ZnSnO3 [Pnma] by DFT (r2SCAN) -> maximum phonon frequency at Γ (simulation cell) 706.1 cm-1
GaAl₃PAs₃ [R3m, no. 160] by SevenNet-l3i5 (machine-learned potential) -> formation energy from the elements -0.49 eV/atom
Sc₂ZrIn [P4/mmm, no. 123], -2% (001) biaxial strain by hybrid DFT (HSE06) (remark: doubtful) -> total energy per atom referenced to zero strain 3.980 meV atom⁻¹
Sc₂ZrO [P6₃/mmc, no. 194] by SevenNet-0 (machine-learned potential) (remark: doubtful: it relaxed to a cell whose proportions differ from the given one's by over 8%) -> formation energy from the elements -1.51 eV/atom
Cu3InSnSe2 [R-3m] by PET-OMat-S (machine-learned potential) -> average volume per atom 19.6 A^3/atom
NbMo [Cmmm, no. 65] by DFT (r2SCAN) (remark: without LO-TO splitting) -> highest Γ-point phonon frequency 247 cm-1
rock salt gallium phosphide [Fm3̄m, no. 225] by DFT (PBEsol) (remark: without LO-TO splitting) -> highest Γ-point phonon frequency 161 cm-1; vs lab value: GaP (zincblende, F-43m): highest zone-centre phonon = 365 cm⁻¹ (quoted experimental phonon frequency)
La₂Ag₂O₅ [C2/m, no. 12], at p = 4 GPa by PET-OMAD-S (machine-learned potential) -> lowest zone-center optical phonon frequency (negative if imaginary) 63.43 cm-1